First-principles data

At the PET-OMat-S+D3(BJ) (machine-learned potential) level, Hg5PbSe2Te4 (Cm) (under an applied pressure of 2 GPa) (remark: without LO-TO splitting) shows a highest-frequency Γ mode without LO–TO splitting of 187 cm-1.
At the PET-OMat-S (machine-learned potential) level, CrRh3 (Pm-3m) (remark: without LO-TO splitting) shows a highest-frequency Γ mode without LO–TO splitting of 215 cm-1.
According to PET-OMat-S (machine-learned potential), Mg2Mn5STe6 (R3m) (lattice fixed to that of Mg2Zn5STe6) (remark: without LO-TO splitting) has a highest-frequency Γ mode without LO–TO splitting of 359 cm-1.
At the r2SCAN meta-GGA level, MnTi3 (Immm) (under an applied pressure of 3 GPa) (remark: without LO-TO splitting) shows a highest-frequency Γ mode without LO–TO splitting of 290 cm-1.
According to DFT (PBEsol), AsGa4PSb2 (Amm2) (remark: without LO-TO splitting) has a highest-frequency Γ mode without LO–TO splitting of 315 cm-1.
At the PET-OMAD-S (machine-learned potential) level, Cu2Al3 (P-3m1) (remark: without LO-TO splitting) shows a highest-frequency Γ mode without LO–TO splitting of 343 cm-1.
According to DFT (PBEsol), In4Al2AsSb5 (P3m1) (remark: without LO-TO splitting) has a highest-frequency Γ mode without LO–TO splitting of 312 cm-1.
At the DFT (PBEsol) level, Pd2V3 (I4/mmm) (remark: without LO-TO splitting) shows a highest-frequency Γ mode without LO–TO splitting of 327 cm-1.
According to HSE06+D3(BJ), AsNS2F6 (C2/m) (at 0.5 GPa) (remark: without LO-TO splitting) has a highest-frequency Γ mode without LO–TO splitting of 1576 cm-1.
At the SevenNet-l3i5 (machine-learned potential) level, N6Pb3W2 (I4/mmm) (remark: without LO-TO splitting) shows a highest-frequency Γ mode without LO–TO splitting of 742 cm-1.
According to r2SCAN meta-GGA, Ge2SiSn3 (Imm2) (remark: without LO-TO splitting) has a highest-frequency Γ mode without LO–TO splitting of 371 cm-1.
According to r2SCAN meta-GGA, GaIn3Sb4 (Pm) (remark: without LO-TO splitting) has a highest-frequency Γ mode without LO–TO splitting of 201 cm-1.
According to EAM (force field), AuPdZr2 (P4/mmm) (remark: without LO-TO splitting) has a highest-frequency Γ mode without LO–TO splitting of 185 cm-1.
According to PET-OMAD-S (machine-learned potential), As4Mg3P2Sr3 (P-62m) (remark: doubtful: the cells may differ in a second way, such as a distortion that only some of them made, so their differences needn't come from the stated change; without LO-TO splitting) has a highest-frequency Γ mode without LO–TO splitting of 393 cm-1.
According to PBEsol+D3(BJ), cubic Mg2Si (ε_biax = -1.5% in the (110) plane) (remark: without LO-TO splitting) has a highest-frequency Γ mode without LO–TO splitting of 325 cm-1. As measured, unstrained Mg2Si (Fm-3m) has a highest zone-centre phonon of 266.9 cm⁻¹ (300 K, infrared-active TO mode).
According to PET-OMat-S (machine-learned potential), FK2O2Ru (P-3m1) (remark: without LO-TO splitting) has a highest-frequency Γ mode without LO–TO splitting of 429 cm-1.